Calculated properties

Q: What does SevenNet-0 (machine-learned potential) give for Li3Ni3TeO8 (R-3m)?
A: The volume is 10.3 A^3/atom.

Task: estimate the PET-OMat-S+D3(BJ) (machine-learned potential) result for orthorhombic TiSi2O6 (C222, no. 21) (+1% biaxial strain parallel to (001)).
Answer: volume 15.9 A^3/atom

Task: estimate the PET-OMAD-S+D3(BJ) (machine-learned potential) result for tetragonal ordered AlP0.6As0.4 (I-4m2, no. 119).
Answer: volume 20.8 A^3/atom

Task: estimate the PET-OMAD-S (machine-learned potential) result for orthorhombic ordered TiNbSi1.5Ge0.5 (Pmm2, no. 25) (remark: doubtful: this method may have relaxed the cell to another structure than the given one).
Answer: volume 15.5 A^3/atom

Task: estimate the PET-MAD-S 1.6 (machine-learned potential) result for orthorhombic TiNb4N5 (Immm, no. 71).
Answer: volume 10.5 A^3/atom

Task: estimate the CHGNet 0.3.0 (machine-learned potential) result for CsCl-type LaHg (+3% biaxial strain parallel to (001)).
Answer: volume 30.4 A^3/atom
In experiments on unstrained LaHg (Pm-3m), the volume is 28.85 Å³/atom (diffraction).

Q: What does PBEsol give for orthorhombic Sr2Mn2O5 (Pbam, no. 55) (remark: not the ground state)?
A: The volume is 12.4 A^3/atom.
Experimentally, Sr2Mn2O5 (Pbam) has a volume of 12.58 Å³/atom (diffraction).

Task: estimate the LDA result for zinc-blende BN.
Answer: volume 5.8 A^3/atom
Measurements on BN (F-43m) find a volume of 5.91 Å³/atom (diffraction).

Q: What does r²SCAN give for trigonal Ca3SiSe (P3m1, no. 156)?
A: The volume is 28.7 A^3/atom.

Task: estimate the PBEsol result for rhombohedral ordered Mg0.5Zn0.5SnO3 (R3, no. 146).
Answer: volume 11.4 A^3/atom

Q: What does MACE-MPA-0 (machine-learned potential) give for rhombohedral Bi2MnFeO6 (R3, no. 146) (+1% biaxial strain parallel to (0001))?
A: The volume is 13.1 A^3/atom.

Q: What does PET-OMAD-S (machine-learned potential) give for rhombohedral PbSnSSe (R3m, no. 160) (at a pressure of 1 GPa)?
A: The volume is 25.5 A^3/atom.

Q: What does PBEsol give for Ga2NP (Cm) (+1% uniaxial strain along [100])?
A: The volume is 15.4 A^3/atom.

Task: estimate the GFN1-xTB (tight binding) result for rhombohedral ordered AlP0.5As0.5 (R3m, no. 160) (+0.5% biaxial strain parallel to (0001)).
Answer: volume 21.6 A^3/atom

Task: estimate the SCAN result for orthorhombic SnGeSi (Pmm2, no. 25) (+0.75% [001] uniaxial strain).
Answer: volume 25.6 A^3/atom

Q: What does LDA give for monoclinic Ge2SiN4 (Pm, no. 6) (+2% [010] uniaxial strain)?
A: The volume is 11.6 A^3/atom.